PtS (P4₂/m, No. 84) | GW (G0W0 from r2SCAN) | calculated widest band gap in the vicinity of the Fermi level: 0.983 eV | calculated energy gap between occupied and unoccupied states: 0.983 eV; vs lab value: PtS (tetragonal, B17, P42/mmc): optical gap = 0.8 eV (polycrystal)
half-Heusler MgPdSb | DFT-PBEsol | volume: 20.5 Å^3/atom
Zn₇S₃Te₄ (Imm2, No. 44) | Stillinger-Weber (force field) | volume: 24.7 Å^3/atom
tetragonal SrTiO3 (I4/mcm), Ru substituting for Sr, 1 in 8 | HSEsol (remark: doubtful) | calculated widest band gap in the vicinity of the Fermi level: 2.065 eV; vs lab value: SrTiO3 (perovskite, I4/mcm): band gap = 3.25 eV (single crystal, 8 K, time-gated photoluminescence)
LiCu₂Si (Fm3̄m, No. 225), (110) facet, 8.0 Å thick film | DFT-r2SCAN | γ_surf: 1.09 J/m2
Cs₂Li₃At₅ (C2/m, No. 12), (010) facet, 9.6 Å thick film | DFT-PBEsol | E_vac − E_VBM: 5.41 eV
AuInTe₂ (P2₁, No. 4), (100) facet, 20.5 Å thick film | PET-MAD-S 1.6+D3(BJ) (machine-learned potential) | γ_surf: 0.24 J/m2
Ba₃LaO₄ (C2/m, No. 12), (010) facet, 7.5 Å thick film | DFT-PBEsol | density of states within about 0.2 eV of the Fermi energy: 0.452 states/eV per atom